Calculated properties

[OFR2] TaPd₈ in I4/mmm: computed energy gap = 0.00 eV
[r²SCANh] ZnMn₂Se₄ in Fd3̄m: total magnetic moment per atom = 1.14 μB per atom
[r2SCAN] Ti2N in P4/mmm: total magnetic moment per atom = 0.00 μB per atom
[r²SCAN+U] Ba8Ca8Mo7TeF56 in P1, (01-1) surface: specific surface energy = 0.50 J m⁻²
[r2SCAN] ordered ZnSn₀.₅Si₀.₅P₂ in I4̄, (211) surface plane: specific surface energy = 0.94 J m⁻²
[r2SCAN] Nb₆IrAu in Pm3̄, (221) surface plane: specific surface energy = 2.63 J m⁻²
[r2SCAN] CrTi7O8(SO4)8 in P1 (remark: the magnetic order is undecided): max. atomic moment = 1.52 μ_B, μ0M = 0.03 T, energetic preference for ferromagnetism over the lowest-lying alternative ordering = 0.0 meV per magnetic atom
[r²SCAN+rVV10] Cs8Au8RuI15Br8 in P1: enthalpy of formation = -0.81 eV atom⁻¹
[r²SCAN+rVV10] V₃WO₄(AsO₄)₄ in P2: enthalpy of formation = -1.88 eV atom⁻¹
[HSE06] Cu3TaTe4 in I-42m: computed energy gap = 0.63 eV
[r²SCAN+rVV10] Sc5GaTe4 in I4/m: total magnetic moment per atom = 0.00 μB per atom
[HSE06] Ag₂HgSiO₄ in I4̄: computed energy gap = 0.64 eV
[vdW-DF-cx] Hf₈NbTe₇Se₃₂ in C2/m (remark: the magnetic order is undecided): total magnetic moment per atom = 0.02 μB per atom
[HSE06] melilite-type strontium zinc silicate: computed energy gap = 5.87 eV
[r2SCAN] YZr2Sn in Cmcm: enthalpy of formation = -0.34 eV atom⁻¹
[HSE06] BiIr2O6 in P-31m: computed energy gap = 0.74 eV
[r2SCAN] ordered Cd₀.₂Zn₀.₈Te in P3m1: crystallographic density Dx = 5.63 g/cm^3, energy relative to competing phases = 19 meV per atom, cohesive energy Ec = 2.38 eV atom⁻¹
[r2SCAN] iridium diboride (IrB₂) in Pmmn, (110) surface plane: specific surface energy = 1.02 J m⁻²
[r2SCAN] ThFeCo4 in P-6m2, (21-32) surface: specific surface energy = 1.99 J m⁻²
[r2SCAN] CaY₅Ag₆ in Cmmm, (010) surface plane: energy of adsorption of H₂O (r²SCAN meta-GGA) = -0.99 eV, energy of adsorption of NH₃ (r²SCAN meta-GGA) = -1.05 eV, r²SCAN relative adsorption energy ΔΔE_ads(H₂O − NH₃) = 0.063 eV
[PBEsol ΔSCF, scaled to measurement] yttrium orthoaluminate (YAlO₃) in Pnma: predicted lowest Ce³⁺ 4f → 5d excitation energy = 4.13 eV
[r2SCAN] Sc₁₅ZrMo₈O₄₈ in P1 (remark: the magnetic order is undecided): max. atomic moment = 0.48 μ_B, μ0M = 0.01 T, energetic preference for ferromagnetism over the lowest-lying alternative ordering = 0.0 meV per magnetic atom
[HSE06] BaSO4 in Pnma: computed energy gap = 8.12 eV
[r²SCAN+rVV10] Ti3TaN in Pm-3m: K0 = 191 GPa